DFT results

1. CsRb2InBr3Cl [No. 6], +1.6% biaxial strain parallel to (001), zero out-of-plane strain: r2SCAN mean nearest-neighbour distance 3.339 Å, d_min(Cl–first shell) 3.267 Å, longest Cl bond length in the first coordination shell 3.650 Å
2. NiCuAl [No. 38]: PBEsol calculated band-gap energy 0.00 eV
3. SrAgSi [No. 194]: PET-MAD-S 1.6 (machine-learned potential) lowest optical-branch frequency at the BZ center (negative for an imaginary mode) 72.29 cm^-1
4. AgCuIn2Te4 [No. 82], under an applied pressure of 3 GPa: HSE06 calculated band-gap energy 1.15 eV
5. CaPtAl [No. 189]: PET-OMAD-S (machine-learned potential) formation enthalpy -0.90 eV/atom
6. SrMgGa3 [No. 119]: HSE12 lowest optical-branch frequency at the BZ center (negative for an imaginary mode) 92.23 cm^-1
7. HIrS2 [No. 156]: PET-OMat-S (machine-learned potential) lowest optical-branch frequency at the BZ center (negative for an imaginary mode) 293.9 cm^-1
8. In3BP4 [No. 25]: QSGW calculated band-gap energy 1.28 eV
9. Y4S4TeSe [No. 12]: HSE06 cell volume per atom 28.9 Å³ per atom
10. MgZn3Se2STe [Cm]: PBEsol bulk elastic modulus 58 GPa
11. Li2ScTlS2Se2 [P1]: PET-MAD-S 1.6 (machine-learned potential) lowest optical-branch frequency at the BZ center (negative for an imaginary mode) 66.15 cm^-1
12. Ti2C [No. 60]: r2SCAN electron-phonon mass enhancement parameter λ 0.492, electron mean free path at 300 K 2.360 nm
13. TaIrCoAl [No. 160], -3% biaxial strain parallel to (110), zero out-of-plane strain: r2SCAN magnetic moment per atom 0.00 μB/atom
14. 3R-CuInO2: PBE0 cell volume per atom 13.7 Å³ per atom [experiment: volume 13.60 Å³/atom (diffraction)]
15. ScAgGaSn [No. 47]: r2SCAN mean density of states in a window of roughly ±0.2 eV centred on E_F 0.343 states/eV per atom, average Fermi velocity 7.720 10⁵ m/s, direction-averaged Drude plasma frequency 5.680 eV, direction-averaged resistivity scaling figure of merit (ρ_0λ) 13.45 10⁻¹⁶ Ω m²
16. Hf2NbBi [No. 123]: PET-OMat-S (machine-learned potential) lowest optical-branch frequency at the BZ center (negative for an imaginary mode) 90.10 cm^-1